First-principles data

orthorhombic boron nitride in Fmm2; LDA; V/N: 8.5 Å3/atom; vs experimental value: BN (F-43m): volume 5.91 Å³/atom (diffraction)
tetragonal CaAl2HfO6 in P4/mmm; MACE-MPA-0+D3(BJ) (machine-learned potential); GH: 125.1 GPa; Young's modulus E in the Hill approximation: 310.5 GPa; stiffness matrix element C11: 352.4 GPa; stiffness matrix element C12: 129.3 GPa; stiffness matrix element C13: 113.7 GPa; stiffness matrix element C33: 382.2 GPa
orthorhombic stannous selenide in Pnma, ε_biax = -2.4% in the (100) plane, all other strains zero; rev-vdW-DF2; strain energy: 9.504 meV atom⁻¹; mean in-plane stress (negative in compression): -2.440 GPa
orthorhombic GeSi2O6 in C222, -1.6% (010) biaxial strain; PBEsol+D3(BJ); calculated E_gap: 4.33 eV
cubic NiHg4 in Im-3m; rev-vdW-DF2; density of states within about 0.2 eV of the Fermi energy: 0.245 states/eV per atom
monoclinic LaLuS3 in C2/m; MACE-MPA-0 (machine-learned potential); GH: 15.19 GPa; Young's modulus E in the Hill approximation: 42.14 GPa; ν_VRH: 0.387; longitudinal acoustic velocity (polycrystalline average): 3.872 km s⁻¹; vt (polycrystal): 1.662 km s⁻¹; ΘD (elastic): 191.8 K
InAl5P6 in Cm; PBE+D3(BJ) (remark: doubtful: it includes the strain energy of another functional's geometry); ΔHf: -0.52 eV/atom
TiMoN2 in Pmm2; PBE (remark: doubtful); density of states within about 0.2 eV of the Fermi energy: 0.076 states/eV per atom
monoclinic ZrGe3Si2N8 in Pm; PBE; V/N: 12.7 Å3/atom
orthorhombic Hf3Fe2Ge3 in Cmcm; PBE; magnetic moment: 0.00 μB per atom
Sn7Si in P3m1, +1.5% biaxial strain in the (0001) plane; PBE0 (remark: doubtful); calculated E_gap: 0.28 eV
rock-salt cadmium monosulfide in Fm-3m; GW (G0W0 from PBE); calculated E_gap: 1.29 eV; vs experimental value: CdS (phase not stated): band gap 2.42 eV (direct, bulk)